First-principles data

K2NiF4-type calcium orthosilicate | HSE06 | calculated band gap Eg 6.1 eV
PbPd₈Zn₂ [C2/m] | PBEsol | calculated band gap Eg 0.0 eV
Ti3Rh2In3 [P-62m] | SevenNet-0 (machine-learned potential) | mean atomic volume 18 A^3/atom
AsS₄Sc₄ [C2/m], ε_[100] = +3%, uniaxial | r2SCAN | maximum distance from Sc to its first-shell neighbors 2.701 Å | average transverse strain -0.627 %
NbPtS₄ [P2/m] | GFN1-xTB (tight binding) (remark: doubtful: it relaxed to a cell whose proportions differ from the given one's by over 8%) | frequency of the lowest Γ-point optical mode (negative values denote imaginary frequencies) -132.8 cm-1
Fe4IrPdGe2 [P-4m2] | HSE06 (remark: doubtful: it relaxed to a cell whose proportions differ from the given one's by over 8%) | E_form -0.2 eV per atom
MnRu₂ [P3̄m1], constrained to the Fe₂Mn lattice | LDA | density of states within about 0.2 eV of the Fermi energy 1.329 states/eV per atom | Fermi velocity averaged over the Fermi surface 3.367 10⁵ m/s | DOS spin polarization near EF 36.43 % | highest spin magnetic moment among all atomic sites 0.954 Bohr magnetons | E_MCA (positive: easy axis, negative: easy plane) -0.026 meV/atom | MCA energy density (+ easy axis, − easy plane) -0.402 MJ/m³
Cd2Zn2Se3Te [P3m1] | PET-MAD-S 1.6 (machine-learned potential) | arithmetic mean of the Voigt and Reuss shear moduli 18.83 GPa | VRH Young's modulus 50.05 GPa | elastic constant C11 71.95 GPa | elastic constant C12 35.56 GPa | elastic constant C13 32.47 GPa | elastic constant C33 97.98 GPa
AgBaCuPb₂ [P4/nmm] | PET-MAD-S 1.6 (machine-learned potential) | incompressibility 49 GPa
LaOTe [Cmce], +1% isotropic strain within the (001) plane | PBEsol | mean atomic volume 23 A^3/atom
ordered K₀.₂₅Rb₀.₇₅LiTe [P1̄] | PBEsol+D4 | average electron effective mass 0.23 m₀
TiSHCl [R3m], +0.8% biaxial strain in the (0001) plane | HSE06+D3 | calculated minimum direct band gap 2.276 eV | direction-averaged hole mass mh (harmonic mean) 0.959 m₀ | E(ε) − E(0) 1.147 meV/atom | direction-averaged in-plane stress σip (positive for tension) 1.924 GPa
ordered Hf₂Mo₀.₅W₀.₅Pb [P4/mmm] | LAK | density of states within about 0.2 eV of the Fermi energy 0.413 states/eV per atom
BiGeScTe₄, 2D sheet, biaxially strained in plane by +1.5% | HSE06 | calculated minimum direct band gap 1.214 eV | direction-averaged hole mass mh (harmonic mean) 0.505 m₀ | E(ε) − E(0) 3.281 meV/atom | average in-plane stress (tensile positive) 1.591 N/m
MoN (molybdenum mononitride) [F4̄3m] | SevenNet-0 (machine-learned potential) | mean atomic volume 13 A^3/atom [lab value: MoN (P63mc): volume 10.01 Å³/atom (diffraction)]
borazine (BH₂N), under 1 GPa pressure | HISS | calculated minimum direct band gap 7.230 eV | direction-averaged hole mass mh (harmonic mean) 5.209 m₀